Task: estimate the a calculation of Ce³⁺'s light (PBEsol ΔSCF and a learned potential's force constants) result for vaterite-type YBO3 [C2/c].
Answer: width of each of the two Ce³⁺ emission bands at 300 K 171 meV

Q: What does a calculation of Ce³⁺'s light (r2SCAN+U ΔSCF and a learned potential's force constants) give for Li₂SrSiO₄ [P3₁21]?
A: The width of each of the two Ce³⁺ emission bands at 300 K is 248 meV.

Q: What does a calculation of Ce³⁺'s light (PBEsol ΔSCF and a learned potential's force constants) give for Cs₂LuYSi₂S₈ [P2₁]?
A: The width of each of the two Ce³⁺ emission bands at 300 K is 226 meV.

Q: What does a calculation of Ce³⁺'s light (r2SCAN+U ΔSCF and a learned potential's force constants) give for Gd₂Si₂O₇ [P2₁/c] (site: Gd2)?
A: The width of each of the two Ce³⁺ emission bands at 300 K is 270 meV.

Q: What does a calculation of Ce³⁺'s light (r2SCAN+U ΔSCF and a learned potential's force constants) give for RbNa2Ba2H5Br2 [I4/mmm]?
A: The width of each of the two Ce³⁺ emission bands at 300 K is 382 meV.

Q: What does a calculation of Ce³⁺'s light (PBEsol ΔSCF and a learned potential's force constants) give for NaGdI₄ [P2/m]?
A: The width of each of the two Ce³⁺ emission bands at 300 K is 206 meV.

Q: What does a calculation of Ce³⁺'s light (r2SCAN+U ΔSCF and a learned potential's force constants) give for Cs₂NaGdHF₅ [Amm2] (site: Gd1)?
A: The width of each of the two Ce³⁺ emission bands at 300 K is 342 meV.

Task: estimate the a calculation of Ce³⁺'s light (r2SCAN+U ΔSCF and a learned potential's force constants) result for Ca3Al2Si3O12 [Ia-3d].
Answer: width of each of the two Ce³⁺ emission bands at 300 K 224 meV

Q: What does a calculation of Ce³⁺'s light (r2SCAN+U ΔSCF and a learned potential's force constants) give for Ca₂Gd₄Al₇Si₃O₂₃N [C2] (site: Gd1)?
A: The width of each of the two Ce³⁺ emission bands at 300 K is 289 meV.

Q: What does a calculation of Ce³⁺'s light (PBEsol ΔSCF and a learned potential's force constants) give for Gd₃O(CO₃)₃(OH) [C2] (site: Gd6)?
A: The width of each of the two Ce³⁺ emission bands at 300 K is 388 meV.

Task: estimate the a calculation of Ce³⁺'s light (PBEsol ΔSCF and a learned potential's force constants) result for CaSiN₂ [P2₁2₁2₁].
Answer: width of each of the two Ce³⁺ emission bands at 300 K 221 meV

Task: estimate the a calculation of Ce³⁺'s light (PBEsol ΔSCF and a learned potential's force constants) result for Sr2Si5N8 [Pmn21].
Answer: width of each of the two Ce³⁺ emission bands at 300 K 239 meV

Q: What does a calculation of Ce³⁺'s light (r2SCAN+U ΔSCF and a learned potential's force constants) give for YOI [P4/nmm]?
A: The width of each of the two Ce³⁺ emission bands at 300 K is 171 meV.